DFT results

Calculations on Fe4IrCoSi2 (space group P-4m2) with vdW-DF-cx yield a density of states within about 0.4 eV of the Fermi energy of 0.634 states/eV per atom, a spin polarization around the Fermi energy of -19.49 % and a largest on-site spin moment of 2.643 Bohr magnetons.
Calculations on the neutral palladium vacancy in Pt2PdAl (space group P4/mbm, no. 127) (32 atoms per supercell) with HSE yield a density of states within about 0.4 eV of the Fermi energy of 0.423 states/eV per atom.
Calculations on a (110)-oriented CaMgYZn surface (space group F-43m, no. 216) (t_film = 5.2 Å) with MS1 yield a density of states within about 0.2 eV of the Fermi energy of 0.645 states/eV per atom.
Calculations on CrPt3 (space group I4/mmm, no. 139) with PBEsol+DMFT yield a largest long-lived d-shell local moment in the paramagnetic state of 3.161 Bohr magnetons and a highest instantaneous on-site magnetic moment of the d electrons of 3.518 Bohr magnetons.
Calculations on Nb4SiC2P (space group P-6m2, no. 187) with GGA-PBEsol yield a density of states within about 0.4 eV of the Fermi energy of 0.358 states/eV per atom.
With optB86b-vdW, we obtain for the (100) surface of YTaAl (space group P4/nmm) (4.1 Å film) a calculated bandgap of 0.00 eV.
Calculations on Ag2TlInS4 (space group I-4, no. 82) with GGA-PBEsol yield a volume per atom of 24.4 Å³ per atom.
With GGA-PBEsol, we obtain for a (11-20)-oriented Ti2CoNi2Si4 surface (space group P3m1, no. 156) (t_film = 3.8 Å) a work function φ of 4.36 eV.
Calculations on a neutral Cu interstitial in Sc4ZrCu (space group P4/mmm) (24-atom cell) with GGA-PBEsol yield a density of states within about 0.4 eV of the Fermi energy of 1.246 states/eV per atom.
Calculations on a (010)-oriented PdTeSe surface (space group P21/m, no. 11) (t_film = 11.7 Å) with r²SCAN yield a mean nearest-neighbour distance of 2.527 angstrom, an extent of the slab's atomic coordinates along the surface normal of 9.996 angstrom and a minimum distance between any two atoms of 2.416 angstrom.
Calculations on a (110)-oriented Ca2LaRh surface (space group Cmcm, no. 63) (t_film = 7.5 Å) with r²SCAN yield a surface formation energy of 0.80 J/m^2.
Experimentally, Gd2Ti2O7 (Fd-3m) has a = 10.17 Å (pyrochlore, powder, quoted from literature). Calculations on Gd2Ti2O7 (space group Fd-3m, no. 227) with GGA-PBEsol yield a unit-cell parameter a of 10.12 angstrom.
With r2SCAN+rVV10, we obtain for antiperovskite MgCo3C (space group Pm-3m, no. 221) a density of states within about 0.4 eV of the Fermi energy of 0.642 states/eV per atom, a spin polarization around the Fermi energy of -0.39 % and a largest on-site spin moment of 0.828 Bohr magnetons.
With HSE, we obtain for the neutral arsenic vacancy in Ba2Ca2As2O (space group I4/mmm, no. 139) (35-atom cell, chemical potentials of the pure elements) (remark: doubtful: it includes the strain energy of another functional's geometry) a defect formation energy of 4.19 eV.
With GGA-PBEsol, we obtain for Mg2InSbO6 (space group R3, no. 146) a bulk modulus of 156 GPa.
Calculations on In2Al (space group C2/c, no. 15) with r2SCAN+D3(BJ)-ATM+SOC yield a calculated bandgap of 0.00 eV.
Calculations on Ag2InGaSeTe3 (space group P1, no. 1) with GGA-PBEsol yield an isotropic shear modulus μ (Hill approximation) of 16.03 GPa, a Hill Young's modulus E_H of 43.35 GPa, a largest normal-mode wavenumber at the simulation cell's Brillouin-zone center of 216.9 cm-1, an energy relative to the composition-weighted average of Ag2Ga2SeTe3 and Ag2In2SeTe3 in their C2 forms of 1.375 meV per atom, an isotropic Poisson ratio (VRH) of 0.352 and a polycrystalline longitudinal elastic wave velocity v_l of 3.424 km/s.
With LDA, we obtain for BaPd2Al (space group Pmmn, no. 59) a calculated bandgap of 0.00 eV.
Calculations on Ti2SnPtS8 (space group P3m1) with r2SCAN+rVV10 yield a unit-cell parameter a of 3.517 angstrom and a length of lattice vector c of 22.71 angstrom.
Calculations on a neutral Mg-on-Sc antisite in SrMg2ScAu4 (space group R-3m) (32-atom cell, from the pure elements) with r²SCAN yield a defect formation energy of 0.72 eV.
Calculations on Fe4CoPd2Cu (space group P4/mmm, no. 123) with r²SCAN yield a net magnetization of 1.74 μB/atom.
Calculations on bismuth incorporated on the antimony sublattice in NbSiSb (space group P4/nmm, no. 129) (site fraction 1/8) with GGA-PBEsol yield a density of states within about 0.4 eV of the Fermi energy of 0.230 states/eV per atom.
Calculations on a neutral Sn-on-Cd antisite in Pb2CdSnS4 (space group Pmm2) (32-atom cell) with HSE yield a calculated electronic gap between occupied and empty levels of 0.156 eV.
Calculations on a (110)-oriented In8Sn3 surface (space group C2/m, no. 12) (t_film = 8.7 Å) with r²SCAN yield a mean nearest-neighbour distance of 3.114 angstrom, an extent of the slab's atomic coordinates along the surface normal of 7.739 angstrom and a minimum distance between any two atoms of 3.040 angstrom.
With HSE, we obtain for a (010)-oriented InAl2N3 surface (space group Cc, no. 9) (t_film = 9.7 Å) a calculated direct band gap of 2.774 eV.
With BEEF-vdW, we obtain for a (0001)-oriented TiCo3 surface (space group R-3m, no. 166) (t_film = 18.4 Å) (remark: doubtful) a density of states within about 0.2 eV of the Fermi energy of 1.195 states/eV per atom, a spin polarization around the Fermi energy of -70.29 % and a largest on-site spin moment of 1.329 Bohr magnetons.
Calculations on a (001)-oriented PtCu4 surface (space group I4/m, no. 87) (t_film = 3.7 Å) with r2SCAN+SOC yield a work function φ of 4.93 eV.
With r²SCAN, we obtain for zinc incorporated on the gallium sublattice in Ni2GaO4 (space group I41/amd, no. 141) (site fraction 1/4) a unit-cell parameter a of 5.784 angstrom, a length of lattice vector c of 8.210 angstrom, a mean distance between the dopant and its 4 nearest neighbours of 1.969 angstrom and an atomic volume change ΔΩ/Ω_0 of -0.031 %.
Calculations on W2Ir3Co3 (space group P-6m2) with GGA-PBEsol yield a C13 of 196.8 GPa, a C33 of 623.5 GPa, a C44 of 151.7 GPa, a largest on-site spin moment of 0.532 Bohr magnetons and an isotropic Poisson ratio (VRH) of 0.276.
With GGA-PBEsol, we obtain for iron incorporated on the magnesium sublattice (4-fold site) in hexagonal Mg3BN3 (site fraction 1/18) a calculated largest eigenvalue gap in the neighborhood of the Fermi level of 1.201 eV and a calculated electronic gap between occupied and empty levels of 0.000 eV.
With SOGGA11, we obtain for the neutral barium vacancy in BaIr (space group R-3m, no. 166) (28 atoms per supercell) (remark: doubtful) a density of states within about 0.4 eV of the Fermi energy of 1.121 states/eV per atom and a total spin magnetic moment of the cell of 3.746 Bohr magnetons.
Calculations on a two-dimensional crystal of Pb5SnSe6 (space group Amm2, no. 38) (1-layer slab) with r2SCAN+rVV10 (remark: doubtful) yield an electron band mass of 0.13 m₀.